Computed values

MnFe<sub>2</sub>Co<sub>3</sub> [#123] / HISS / volume 12.1 Å³/atom
NiAlGe [F-43m] / PET-OMAD-S (machine-learned potential) / volume 14.5 Å³/atom
zinc-blende BeS [#216], (111) in-plane biaxial strain of -1.5% / DFT-PBEsol / volume 13.8 Å³/atom
L10 MnPd, under uniaxial strain of -0.75% in the [110] direction / DFT (LDA) / volume 13.5 Å³/atom; vs observed: unstrained MnPd (P4/mmm): volume 14.84 Å³/atom (diffraction)